DFT results

* La2CoCuC (space group P4/mmm): optB88-vdW calculated E_gap 0.0 eV
* MgP2 (space group Pna21): HSE calculated E_gap 2.1 eV
* YPt2Zn3 (space group Imm2), on the lattice of YPt2Au3: HSE calculated E_gap 0.0 eV
* WPd3 (space group I4/mmm), keeping the NbPd3 lattice: HSE calculated E_gap 0.0 eV
* In4Ga2Sb5As (space group P3m1): SCAN0 calculated E_gap 0.3 eV
* CdZn3S4 (space group P-4m2): B3LYP calculated E_gap 3.2 eV [measured: Cd0.25Zn0.75S (alloy, P63mc): band gap 3.2 eV (film, optical absorption)]
* Ni4Zn3Al (space group I4/mmm), at 2.5 GPa: HSE03 calculated E_gap 0.0 eV
* Ba2Hg (space group I4/mmm): HISS calculated E_gap 0.0 eV
* Sr3Mg2CoO6 (space group C2): PBE0 calculated E_gap 3.8 eV
* C6H4ClNO2 (space group P1): HSE06+D3(BJ) calculated E_gap 4.4 eV
* AlSiCN (space group P3m1): SCAN calculated E_gap 3.9 eV
* Hg2OS (space group Cm): r²SCAN+D3(BJ)-ATM calculated E_gap 0.0 eV
* BaMg3O4 (space group Cmmm): r²SCAN calculated E_gap 2.9 eV
* In5PAs4 (space group I-4m2): GGA-PBEsol calculated E_gap 0.0 eV
* Hf4ZnInN2 (space group P-6m2): DFT-LDA calculated E_gap 0.0 eV
* In4CN2O (space group I-42m): r²SCAN calculated E_gap 0.0 eV
* Nb4WCr (space group P4/mmm): HSE calculated E_gap 0.0 eV
* InAl2P2Sb (space group Cm): SOGGA11-X calculated E_gap 3.4 eV
* ScInAlN3 (space group P3m1): r²SCAN calculated E_gap 2.1 eV
* LaY3In4S12 (space group Pm): HSE calculated E_gap 2.5 eV
* Hg2AuCu (space group P4/mmm): DFT-LDA calculated E_gap 0.0 eV
* AgTlGeSe4 (space group I-4), keeping the AgInGeSe4 lattice: HSE calculated E_gap 1.1 eV
* Mg2CdO3 (space group P4/nmm), keeping the Mg2ZnO3 lattice: r²SCAN calculated E_gap 1.6 eV
* BaHfBi2O8 (space group C2/m): evGW@r²SCAN calculated E_gap 2.5 eV
* ZrTiNi2Ge4 (space group P4mm), P = 20 GPa: r²SCAN calculated E_gap 0.0 eV
* Ga4NSb2As (space group I-42m): WC calculated E_gap 0.0 eV
* CaGeTe2 (space group R-3m), P = 3 GPa: mBJ calculated E_gap 1.6 eV
* double perovskite Ba2MnWO6: mBJ (remark: not the ground state) calculated E_gap 1.8 eV
* Ba2GeO4 (space group I4/mmm), keeping the Ba2SnO4 lattice: DFT-LDA calculated E_gap 2.0 eV
* Ba2Ag2AsP (space group P-6m2): HSE calculated E_gap 0.8 eV
* Cu2ZnCl4 (space group P-42m): PBEsol0 calculated E_gap 3.8 eV
* YPd2Al3 (space group P6/mmm), +3% biaxial strain in the (10-10) plane, other dimensions held: HSE calculated E_gap 0.0 eV